DFT results

Formula, Space group, Method, νH, Isotropic aggregate VP [km/s], S-wave velocity of the polycrystalline material [km/s], Debye characteristic temperature from elastic data [K], experiment
MgPtPdGe, Pmmm, DFT-PBEsol, 0.390, 4.206, 1.787, 243.7, -
A15 Mo3Ge, Pm-3n, DFT-PBEsol, 0.287, 6.513, 3.559, 481.1, "Debye temperature 510 K (polycrystal, calorimetric, low-temperature specific heat)"
CaYCu4, F-43m, DFT-PBEsol, 0.319, 4.569, 2.355, 308.7, -
VCo2, Immm, DFT-PBEsol, 0.326, 6.555, 3.330, 501.4, -
TaMoW2, P2/m, DFT-PBEsol, 0.305, 5.211, 2.758, 364.3, -
Ba2SrSeO6, Fm-3m, DFT-PBEsol, 0.291, 5.590, 3.036, 413.4, -
cubic dicalcium stannide, Fm-3m, DFT-PBEsol, 0.232, 4.419, 2.610, 263.7, -
Ba2MgAu, Amm2, DFT-PBEsol, 0.327, 2.346, 1.190, 120.0, -